{"compound": "EuCo2Si2", "space_group": "I4/mmm", "experimental value": "Debye temperature = 332 K (single crystal, calorimetric, low-temperature specific heat)", "method": "PBEsol", "polycrystalline transverse sound velocity [km/s]": 3.495, "Debye temperature from elastic wave velocities [K]": 468.9}
{"compound": "Li2CaBr4", "space_group": "C2/m", "method": "PBEsol", "polycrystalline transverse sound velocity [km/s]": 1.387, "Debye temperature from elastic wave velocities [K]": 152.1}
{"compound": "K2Li4SbAs", "space_group": "Pmm2", "method": "MACE-MPA-0 (machine-learned potential)", "polycrystalline transverse sound velocity [km/s]": 2.273, "Debye temperature from elastic wave velocities [K]": 254.6}
{"compound": "Mg2Cd2HgSeTe4", "space_group": "C2", "method": "r²SCAN", "polycrystalline transverse sound velocity [km/s]": 1.638, "Debye temperature from elastic wave velocities [K]": 170.6}
{"compound": "Nb3MoCu2Al6", "space_group": "P3m1", "method": "PET-OMat-S (machine-learned potential)", "polycrystalline transverse sound velocity [km/s]": 3.918, "Debye temperature from elastic wave velocities [K]": 523.5}
{"compound": "Ti4Ta3MoC6", "space_group": "P1", "method": "PET-MAD-S 1.6 (machine-learned potential)", "polycrystalline transverse sound velocity [km/s]": 3.624, "Debye temperature from elastic wave velocities [K]": 524.2}
{"compound": "V5Co8", "space_group": "R-3m", "method": "PBEsol", "polycrystalline transverse sound velocity [km/s]": 3.858, "Debye temperature from elastic wave velocities [K]": 572.3}
{"compound": "Ba2Bi2LiAgS2Se4", "space_group": "Amm2", "method": "PET-OMAD-S+D3(BJ) (machine-learned potential)", "polycrystalline transverse sound velocity [km/s]": 2.001, "Debye temperature from elastic wave velocities [K]": 228.9}